First-principles data

At the r2SCAN+U level, orthorhombic BeAl<sub>2</sub>TiO<sub>6</sub> (Pnma, No. 62) shows a cell volume per atom of 9 Å³/atom.
According to vdW-DF3-opt2, 3R-TaS<sub>2</sub> has a cell volume per atom of 19 Å³/atom. In experiments on TaS2 (Fmm2), the volume is 35.06 Å³/atom (diffraction).
At the r2SCAN+rVV10 level, monoclinic Cs<sub>2</sub>GeTe<sub>3</sub> (C2/m, No. 12) shows a cell volume per atom of 44 Å³/atom.
According to DFT-r2SCAN, TiCrSi4 (F222) has a cell volume per atom of 13 Å³/atom.
At the r2SCAN+rVV10 level, orthorhombic PtSiS (Pbca, No. 61) shows a cell volume per atom of 16 Å³/atom.
At the DFT-r2SCAN level, orthorhombic CsIrTaO<sub>6</sub> (Imma, No. 74) shows a cell volume per atom of 15 Å³/atom.
At the rev-vdW-DF2 level, hexagonal GeSiBr (P6<sub>3</sub>/mmc, No. 194) shows a cell volume per atom of 26 Å³/atom.
According to r2SCAN+rVV10, cubic Cs<sub>2</sub>AgAu (Fm-3m, No. 225) has a cell volume per atom of 39 Å³/atom.
At the DFT-r2SCAN level, Na4Al3Ge3O12Br (P-43n) shows a cell volume per atom of 16 Å³/atom. Experiment gives it a volume of 16.35 Å³/atom (diffraction).
At the r2SCANh level, orthorhombic Na<sub>3</sub>AgAu<sub>2</sub>Se<sub>3</sub> (Pnma, No. 62) shows a cell volume per atom of 26 Å³/atom.
According to r2SCAN+rVV10, orthorhombic Rb<sub>2</sub>Tl<sub>2</sub>HgMn<sub>5</sub>Te<sub>8</sub> (P2<sub>1</sub>2<sub>1</sub>2, No. 18) has a cell volume per atom of 32 Å³/atom.
According to r2SCANh, TlCuO (C2/c) has a cell volume per atom of 20 Å³/atom.
At the r2SCAN+rVV10 level, Li8InGa7Te16 (P-4) shows a cell volume per atom of 30 Å³/atom.
At the DFT-PBEsol level, hexagonal Tb<sub>5</sub>Al<sub>3</sub> (P6<sub>3</sub>/mcm, No. 193) shows a cell volume per atom of 26 Å³/atom.
At the r2SCAN+rVV10 level, TiNb3Te3I5 (R3m) shows a cell volume per atom of 29 Å³/atom.
At the DFT-r2SCAN level, monoclinic LaY<sub>2</sub>Ta<sub>3</sub>O<sub>12</sub> (C2/c, No. 15) shows a cell volume per atom of 13 Å³/atom.
According to r2SCAN+rVV10, zinc-blende InSb (F-43m) has a cell volume per atom of 35 Å³/atom. Experiment gives it a volume of 34.12 Å³/atom (diffraction).
At the DFT-r2SCAN level, orthorhombic NaAu<sub>2</sub>Tl (Pmma, No. 51) shows a cell volume per atom of 23 Å³/atom.
At the r2SCAN+rVV10 level, orthorhombic BaAu<sub>2</sub>SnS<sub>4</sub> (I222, No. 23) shows a cell volume per atom of 26 Å³/atom.
According to rev-vdW-DF2, rhombohedral Pm<sub>2</sub>BiI<sub>2</sub> (R-3m, No. 166) has a cell volume per atom of 37 Å³/atom.
According to DFT-r2SCAN, BeSiAs2 (Pmc21) has a cell volume per atom of 19 Å³/atom.
At the DFT-r2SCAN level, tetragonal Mg<sub>3</sub>Zr<sub>2</sub> (I4/mmm, No. 139) shows a cell volume per atom of 23 Å³/atom.
According to r2SCAN+rVV10, trigonal GaAsHBr (P3m1, No. 156) has a cell volume per atom of 23 Å³/atom.
At the r2SCAN+rVV10 level, trigonal HgBS (P-3m1, No. 164) shows a cell volume per atom of 18 Å³/atom.
According to DFT-r2SCAN, Co3RuB5 (Cmcm) has a cell volume per atom of 8 Å³/atom.
According to DFT-r2SCAN, tetragonal Ti<sub>2</sub>Ru<sub>4</sub>BeSi (I4<sub>1</sub>/amd, No. 141) has a cell volume per atom of 13 Å³/atom.
At the r2SCAN+rVV10 level, trigonal W<sub>5</sub>Mo (P-3m1, No. 164) shows a cell volume per atom of 16 Å³/atom.
At the r2SCAN+U level, monoclinic Mg<sub>2</sub>CrTi<sub>2</sub>O<sub>8</sub> (P2<sub>1</sub>/c, No. 14) shows a cell volume per atom of 10 Å³/atom.
At the r2SCAN+U level, majindeite (Mg<sub>2</sub>Mo<sub>3</sub>O<sub>8</sub>) shows a cell volume per atom of 11 Å³/atom. As measured, Mg2Mo3O8 (P63mc) has a volume of 10.93 Å³/atom (293 K, diffraction).
At the r2SCAN+rVV10 level, orthorhombic PdSe<sub>2</sub> shows a cell volume per atom of 22 Å³/atom. As measured, it has a volume of 21.20 Å³/atom (diffraction).
At the DFT-r2SCAN level, tetragonal Cu<sub>3</sub>NiPd<sub>2</sub>O<sub>6</sub> (I4<sub>1</sub>22, No. 98) shows a cell volume per atom of 11 Å³/atom.
According to DFT-r2SCAN, trigonal CaZn<sub>2</sub>Al<sub>2</sub>Ge<sub>2</sub> (P-3m1, No. 164) has a cell volume per atom of 20 Å³/atom.